First-principles data

According to AM05, Lu<sub>4</sub>Ge<sub>3</sub> (lutetium germanide) in #220 (P = 1.5 GPa) (remark: doubtful: the average over energy may be far from the value at the Fermi level itself, and can even change the other way) has a mean density of states in a window of roughly ±0.4 eV centred on E<sub>F</sub> of 0.369 states/eV per atom.
According to TPSS, ZrWCrC in P-6m2 (remark: doubtful: it includes the strain energy of another functional's geometry) has a heat of formation of 0.04 eV per atom.
At the HSE12 level, Pb3ZnTe4 in R-3m (on the lattice of Pb3CdTe4) shows a theoretical E<sub>g</sub> of 0.56 eV.
According to r²SCAN+rVV10, W2VSnS8 in Imm2 (-2.25% biaxial strain in the (010) plane, other dimensions held) has a total magnetic moment per atom of 0.11 μ_B/atom.
At the SCAN+rVV10 level, AgGaS2 in P3m1 (+3% uniaxial strain along [11-20]) (remark: doubtful: the cells may differ in a second way, such as a distortion that only some of them made, so their differences needn't come from the stated change) shows a conduction-band effective mass of 0.36 mₑ.
According to LDA, CrMn<sub>3</sub> intermetallic in #221 has a heat of formation of 0.07 eV per atom.
According to HSE06, La2TaNbO8 in C2 (+1.6% biaxial strain in the (100) plane, other dimensions held) has a theoretical smallest valence-to-conduction band gap at the same k-point of 5.584 eV.
At the r2SCAN level, FeAg3C6N6 in P-31m (remark: doubtful: it includes the strain energy of another functional's geometry) shows a heat of formation of 0.41 eV per atom.
According to HSE06, InGaS<sub>3</sub> (indium gallium sulfide) in #169 has a theoretical smallest valence-to-conduction band gap at the same k-point of 3.249 eV. Experiment gives InGaS3 (P61) a band gap of 2.73 eV (imaging spectroscopic ellipsometry).
At the r2SCAN level, Ta<sub>3</sub>VN<sub>5</sub> (tantalum vanadium nitride) in #8 shows a V/N of 10.8 Å³ per atom.
At the rev-vdW-DF2 level, Pb<sub>2</sub>H<sub>2</sub>Cl<sub>4</sub> in #14 shows a direction-averaged hole mass m<sub>h</sub> (harmonic mean) of 1.177 mₑ.
According to HSE06, Rh2Si2U in Fmmm has a theoretical E<sub>g</sub> of 0.00 eV.
At the r²SCAN+D3(BJ) level, C<sub>6</sub>H<sub>5</sub>ClN<sub>2</sub> in #2 shows a maximum first-shell bond length around nitrogen of 1.154 Å.
According to r²SCAN+rVV10, VW<sub>3</sub>Se<sub>5</sub>Te<sub>3</sub> in #156 has a mean density of states in a window of roughly ±0.4 eV centred on E<sub>F</sub> of 0.461 states/eV per atom, a spin polarisation of the electronic states near the Fermi level of 23.06 % and a largest on-site spin moment of 1.504 Bohr magnetons.
At the SevenNet-0 (machine-learned potential) level, PtAg<sub>2</sub>CuIn<sub>2</sub> intermetallic in #156 shows a c<sub>11</sub> of 118.5 GPa, a c<sub>12</sub> of 111.2 GPa, a c<sub>13</sub> of 79.73 GPa, a c<sub>33</sub> of 150.4 GPa and a c<sub>44</sub> of 4.63 GPa.
According to DD-r²SCANH, Na2HfF6 in P-31m has a theoretical E<sub>g</sub> of 13.49 eV.